First-principles data

compound	space group	case	theory	remark	result	experiment
CdS2Zn	P3m1, trigonal	-	Stillinger-Weber (force field)	-	wavenumber of the lowest-lying optical phonon at the Brillouin zone centre (negative if imaginary) 98.31 cm-1	-
Bi2O6PtSn	R-3, rhombohedral	-	PBE	doubtful: it relaxed to a cell whose proportions differ from the given one's by over 8%	wavenumber of the lowest-lying optical phonon at the Brillouin zone centre (negative if imaginary) 39.41 cm-1	-
BiIn	P6_3mc, hexagonal	-	r2SCAN	doubtful	density of states within about 0.2 eV of the Fermi energy 0.031 states/eV per atom	-
Si-XII	-	(0001) plane strained biaxially by +2%	PBEsol	-	V/N 18.6 Å³/atom	unstrained Si (Fd-3m): volume 20.02 Å³/atom (300 K, diffraction)
Mg2SSe	P-4m2, tetragonal	-	r2SCAN+rVV10	-	V/N 24.1 Å³/atom	-
GePb	F-43m, cubic	(110) plane strained biaxially by +2.25%	r2SCAN	-	V/N 33.2 Å³/atom	-
Mo2SeTe3	P3m1	+2.4% biaxial strain in the (0001) plane	HSE06@PBE	-	theoretical smallest direct gap 1.156 eV	-
CoMnSn	P6_3/mmc, hexagonal	-	PBE	doubtful: it includes the strain energy of another functional's geometry	formation energy per atom 0.03 eV/atom	-
PtS4Sn	P3m1, trigonal	-	GW (G0W0 from LDA)	-	theoretical bandgap 1.25 eV	-
OSTa	Cmmm, orthorhombic	-	revTPSS	-	theoretical bandgap 0.00 eV	-
Mo2TaTi	Imm2, orthorhombic	(100) plane strained biaxially by +1%	EAM (force field)	-	energy relative to the unstrained structure 2.813 meV per atom; average in-plane stress (σ_xx + σ_yy)/2 (tensile > 0) 2.700 GPa	-
CdSiCS	P3m1	-	HSE06	-	theoretical bandgap 1.54 eV	-
GeO2Sn	Cmc2_1, orthorhombic	-	rev-vdW-DF2	-	electron effective mass m* 0.44 m_e	-
HfSi4Ti3	Pm, monoclinic	(001) plane strained biaxially by +1.5%	TPSS	-	density of states within about 0.2 eV of the Fermi energy 0.299 states/eV per atom	-
MoS2Se2Ta	P-6m2, hexagonal	(0001) plane strained biaxially by +2.4%	PBE+D3(BJ)	-	cell length a 3.369 Å; c-axis length 12.21 Å; density 6.902 g/cm³; mean nearest-neighbour distance 2.513 Å; shortest Mo–neighbor distance in the first coordination shell 2.544 Å; maximum first-shell Mo–neighbour separation r_max 2.544 Å	-
AlInS3	P6_3/mmc, hexagonal	-	r2SCAN	doubtful: it includes the strain energy of another functional's geometry	formation energy per atom -0.93 eV/atom	-
AgSbSeTe	P3m1, trigonal	-	SevenNet-l3i5 (machine-learned potential)	-	C44 4.48 GPa	-
Se2Zr	Pa-3, cubic	-	PBE+D3(BJ)	-	density 5.804 g/cm³; mean nearest-neighbour distance 2.697 Å; cell length a 6.582 Å; minimum pair distance r_min around Zr sites 2.697 Å	Se2Zr (hexagonal, P-3m1): density 5.48 g/cm³
Br2Ni	R-3m, rhombohedral	(0001) plane strained biaxially by +0.8%	PBE+D3(BJ)	without LO-TO splitting	ω_max(Γ) 201 cm-1	-
Al3As2P	I-4m2, tetragonal	-	PET-OMat-S (machine-learned potential)	-	C44 53.77 GPa; Poisson's ratio (Voigt–Reuss–Hill average) 0.256; Vickers hardness H_V from an empirical formula 6.323 GPa; polycrystalline longitudinal sound velocity 6.316 km/s; transverse sound velocity v_t of the polycrystalline aggregate 3.615 km/s; Θ_D (elastic) 422.9 K	-
AsGaInP	I2_12_12_1, orthorhombic	-	r2SCAN	-	V/N 24.1 Å³/atom	-
ReSnTe4	P-6m2, hexagonal	at 4 GPa	rev-vdW-DF2	-	V/N 25.3 Å³/atom	-
Mg2TiGeO6	R3	+0.8% uniaxial strain along [0001]	PBEsol	-	cell length a 5.009 Å; c-axis length 13.88 Å; density 4.381 g/cm³; mean nearest-neighbour distance 1.904 Å; shortest Ge–neighbor distance in the first coordination shell 1.854 Å; maximum first-shell Ge–neighbour separation r_max 1.995 Å	-
ThCr2Si2-type Co2PrSi2	I4/mmm, tetragonal	-	PBE	-	density of states within about 0.2 eV of the Fermi energy 1.462 states/eV per atom; DOS spin polarization near E_F 46.80 %; largest single-site spin moment (m_max) 1.851 μ_B	-